Simulation summary

## ordered Mg0.2Zn0.8S (I-4m2)
DFT-HSE06 results
calculated VBM–CBM gap: 3.54 eV

## Cd2SnS2Se (P3m1)
optPBE-vdW results
formation energy per atom: -0.57 eV per atom

## Sr4AuGa intermetallic (P4/mmm)
DFT-r2SCAN results
density of states within about 0.2 eV of the Fermi energy: 0.873 states/eV per atom
orientationally averaged unscreened plasma frequency: 3.448 eV
bare in-plane plasma frequency ω_p,ab: 3.568 eV
Drude ħω_p (c-axis component): 3.194 eV
direction-averaged resistivity scaling figure of merit (ρ_0λ): 21.68 10⁻¹⁶ Ω m²
ρλ figure of merit for basal-plane transport: 19.74 10⁻¹⁶ Ω m²

## SrInClBr2 (P21/m), -1.2% biaxial strain in the (001) plane
DFT-HSE06 results
calculated E_g (direct): 3.694 eV

## BaSrAg2Ga2 intermetallic (P-3m1)
LDA+SOC results
density of states within about 0.2 eV of the Fermi energy: 0.880 states/eV per atom

## vanadium indium nitride V2InN (R-3m)
rVV10 results
mean atomic volume: 13.6 Å³/atom

## Nb3Cu2 intermetallic (I4/mmm)
r2SCAN+SOC results
mean atomic volume: 15.6 Å³/atom

## Heusler AuAgZn2
optB88-vdW results
mean atomic volume: 16.0 Å³/atom
measured: volume 15.60 Å³/atom (diffraction)

## LaHBr2 (R3m)
r2SCAN+D3(BJ) results
formation energy per atom: -1.99 eV per atom

## ordered GaAs0.75Sb0.25 (P3m1)
DFT-HSE06 results
calculated VBM–CBM gap: 0.32 eV
measured: GaAs0.75Sb0.25 (alloy, F-43m): band gap 1.08 eV (film, 300 K, photoemission)

## iron cobalt boride Fe3CoB2 (Fmm2)
optB86b-vdW results
remark: doubtful: it includes the strain energy of another functional's geometry
formation energy per atom: -0.31 eV per atom

## CoAl4 intermetallic (R-3m)
PBEsol+DMFT results
calculated VBM–CBM gap: 0.00 eV